DFT results

With DFT-PBEsol, we obtain for TiMoFe2As4 (Pm, No. 6) a volume of 15 Å³ per atom.

Calculations on Cs3KRb2O6 (Imm2, No. 44) (-1.2% isotropic strain within the (001) plane) with DFT-HSE06 yield a volume of 24 Å³ per atom.

With r2SCAN+D3(BJ)-ATM, we obtain for C4H8N2O2Se (P-1, No. 2) (-0.5% isotropic strain within the (010) plane) a volume of 10 Å³ per atom.

With DFT-PBEsol, we obtain for Ga4NAs2Sb (R3m, No. 160) a volume of 21 Å³ per atom.

With PET-OMAD-S (machine-learned potential), we obtain for In5GaP5As (P3m1, No. 156) a volume of 25 Å³ per atom.

Calculations on BaPd2Si (Pmmn, No. 59) with optPBE-vdW yield a volume of 23 Å³ per atom.

With DFT-PBEsol, we obtain for SiO2 (P21/c) a volume of 16 Å³ per atom. As measured, SiO2 (P3221) has a volume of 12.56 Å³/atom (298 K, diffraction).

Calculations on MgScPt4Ge2 (Amm2, No. 38) with DFT-PBEsol yield a volume of 16 Å³ per atom.

Calculations on KLiAuAs (R3m, No. 160) with mBEEF yield a volume of 25 Å³ per atom.

With PET-OMat-S (machine-learned potential), we obtain for ZnSnCl6 (R-3, No. 148) a volume of 24 Å³ per atom.

Calculations on Hg2Pt2Ga (C2/c, No. 15) with DFT-PBEsol yield a volume of 18 Å³ per atom.

With DFT-PBEsol, we obtain for Cs2RbTl3I6 (C2/m) a volume of 47 Å³ per atom.